Computed values

Q: What does PBE0@PBE give for rock-salt barium monoxide (Fm3̄m, cubic)?
A: The theoretical minimum direct band gap is 4.085 eV.
When BaO (Fm-3m) is measured, the smallest direct gap is 3.98 eV (NaCl type, single crystal, 2 K, direct gap at X point).

Task: estimate the DFT (r2SCAN) result for BeSnS₂ (P4̄m2, tetragonal) (on the lattice of BeZnS2).
Answer: D(E) averaged from about 0.2 eV below to about 0.2 eV above EF 0.271 states/eV per atom and average electron speed at the Fermi level 5.600 10⁵ m/s

Task: estimate the DFT-PBEsol result for CdZnSSe (R3m).
Answer: C33 115.5 GPa, C44 18.78 GPa, Poisson's ratio (Voigt–Reuss–Hill average) 0.342, vL (polycrystal) 4.183 km s⁻¹, speed of sound (shear waves, polycrystal) 2.050 km s⁻¹ and elastic-constant Debye temperature TD 239.5 K

Q: What does PBE+SOC give for layered LiRhO₂ (-3% biaxial strain in the (0001) plane, other dimensions held)?
A: The theoretical E_gap is 1.51 eV.

Task: estimate the DFT-PBEsol result for Au₃Pd (Pm3̄m, cubic) (on the lattice of Au3Cu).
Answer: average electron speed at the Fermi level 9.795 10⁵ m/s, Drude plasma energy ħω_p averaged over directions 7.484 eV and mean ρ0 × λ over crystal directions 9.235 10⁻¹⁶ Ω m²

Q: What does PET-MAD-S 1.6 (machine-learned potential) give for layered hexagonal scandium mononitride?
A: The Hill shear modulus is 67.92 GPa, the VRH Young's modulus is 177.8 GPa and the Poisson's ratio (Voigt–Reuss–Hill average) is 0.309.

Task: estimate the PBEsol on HSE06 bands + spin-orbit coupling result for In₂AlN₃ (P3m1, trigonal).
Answer: μn (directional avg., T = 300 K) 1607 cm²/(V s), ab-plane electron mobility μe at T = 300 K 1546 cm²/(V s), μn (∥ c, T = 300 K) 1729 cm²/(V s), isotropically averaged hole mobility (T = 300 K) 53.53 cm²/(V s), μh in the basal plane at 300 K 72.79 cm²/(V s) and μh along c at 300 K 15.01 cm²/(V s)

Q: What does DFT (LDA) give for RhCuTi₂ (P4/mmm, tetragonal) (on the lattice of RhCuAl2)?
A: The D(E) averaged from about 0.2 eV below to about 0.2 eV above EF is 1.090 states/eV per atom.

Q: What does DFT (r2SCAN) give for famatinite Cu₃SbS₄ (at 8 GPa)?
A: The atomic volume is 17.8 Å^3/atom.
In the lab, Cu3SbS4 (I-42m) at ambient pressure shows a volume of 19.49 Å³/atom (diffraction).

Q: What does hybrid DFT (HSE06) give for Nb4Fe3RuSb4 (P-43m)?
A: The theoretical E_gap is 1.13 eV.

Task: estimate the HSE06@PBE result for B1 zinc(II) oxide (at 12 GPa).
Answer: theoretical minimum direct band gap 4.361 eV
Experimentally, ZnO (wurtzite, P63mc) at ambient pressure has a band gap of 3.37 eV.

Q: What does PET-OMat-S (machine-learned potential) give for CsCl-type MgAu (-1.6% uniaxial strain along [001])?
A: The atomic volume is 18.0 Å^3/atom.
When unstrained MgAu (Pm-3m) is measured, the volume is 17.31 Å³/atom (diffraction).

Task: estimate the DFT (r2SCAN) result for W₅Nb₃ (R32, rhombohedral).
Answer: atomic volume 16.9 Å^3/atom

Task: estimate the GLLB-SC result for cubic lithium bismuthide.
Answer: CBM effective mass 0.34 m_e

Task: estimate the DFT-PBEsol result for SrGaSiH (P3m1).
Answer: lattice parameter along the a axis 4.147 Å, unit-cell parameter c 4.838 Å, density 4.296 g cm⁻³ and average nearest-neighbor distance ⟨dNN⟩ 2.098 Å
Experimentally, it has a = 4.188, c = 5.003 Å (diffraction).

Q: What does DFT-PBEsol give for zinc-blende ZnS (F-43m) (at 10 GPa) (remark: without LO-TO splitting)?
A: The highest optical phonon frequency at Γ is 329 cm⁻¹.
In the lab, ZnS (F-43m) at ambient pressure shows a highest zone-centre phonon of 277 cm⁻¹ (Raman scattering at room temperature).

Q: What does DFT-PBE give for titanium (P6/mmm, hexagonal) (at 12 GPa)?
A: The frequency of the lowest Γ-point optical mode (negative values denote imaginary frequencies) is 139.8 cm⁻¹.

Q: What does PET-OMat-S (machine-learned potential) give for 2H-copper gallium oxide?
A: The atomic volume is 11.4 Å^3/atom.
When CuGaO2 (R-3m) is measured, the volume is 11.32 Å³/atom (diffraction).

Q: What does DFT-PBE give for AuZn₂ (Fm3̄m, cubic)?
A: The E_f is -0.14 eV/atom.

Task: estimate the DFT-PBEsol result for rock-salt barium selenide (at 4 GPa).
Answer: orientation-averaged phonon thermal conductivity at 300 K 12.92 W/m·K and isotropic average of the lattice thermal conductivity tensor at 300 K in the absence of isotopic disorder 13.25 W/m·K

Q: What does DFT-PBEsol give for cubic boron arsenide (F4̄3m, cubic) (+1.6% biaxial strain in the (111) plane, other dimensions held)?
A: The CBM effective mass is 0.30 m_e.

Task: estimate the PET-OMat-S (machine-learned potential) result for InTiAlP3 (P3m1) (remark: without LO-TO splitting).
Answer: highest optical phonon frequency at Γ 393 cm⁻¹

Task: estimate the DFT (r2SCAN) result for antifluorite potassium hexachloroplatinate(IV).
Answer: E_f -1.44 eV/atom
As measured, it has a formation enthalpy of -299.5 kcal/mol, or -1.443 eV/atom (298 K).

Task: estimate the GFN1-xTB (tight binding) result for zinc-blende AlAs (F-43m).
Answer: atomic volume 21.7 Å^3/atom
Experimentally, it has a volume of 22.67 Å³/atom (diffraction).

Q: What does DFT-PBEsol give for AlBN2 (P-4m2)?
A: The lattice parameter along the a axis is 2.795 Å, the unit-cell parameter c is 4.125 Å, the density is 3.391 g cm⁻³ and the average nearest-neighbor distance ⟨dNN⟩ is 1.692 Å.

Q: What does DFT-PBEsol give for Na₇LiS₄ (P4̄3m, cubic)?
A: The atomic volume is 22.0 Å^3/atom.

Q: What does PW91 give for ScInN₂ (R3̄m, rhombohedral)?
A: The directional harmonic mean hole mass ⟨1/mh*⟩⁻¹ is 0.414 m_e.

Task: estimate the PET-OMat-S (machine-learned potential) result for rock-salt ZrN (Fm-3m) (-2.25% biaxial strain in the (001) plane).
Answer: strain energy 22.69 meV atom⁻¹ and mean in-plane stress (negative in compression) -14.26 GPa

Task: estimate the DFT-PBE result for WMoGe (P3m1, trigonal) (remark: doubtful).
Answer: D(E) averaged from about 0.2 eV below to about 0.2 eV above EF 0.720 states/eV per atom

Task: estimate the RPBE result for AlBAs₂ (P3m1, trigonal) (remark: doubtful: the gap is so narrow that the bands may be inverted).
Answer: CBM effective mass 0.09 m_e

Q: What does vdW-DF-C09 give for ZnTe (F-43m) (+3% uniaxial strain along [111], other dimensions held)?
A: The CBM effective mass is 0.07 m_e.
When unstrained ZnTe (F-43m) is measured, the electron mass is 0.12 m_e (weighted average over directions).

Q: What does PET-OMat-S (machine-learned potential) give for TaVN (P3m1, trigonal)?
A: The C44 is 71.42 GPa, the Poisson's ratio (Voigt–Reuss–Hill average) is 0.322, the vL (polycrystal) is 5.691 km s⁻¹, the speed of sound (shear waves, polycrystal) is 2.915 km s⁻¹ and the elastic-constant Debye temperature TD is 422.5 K.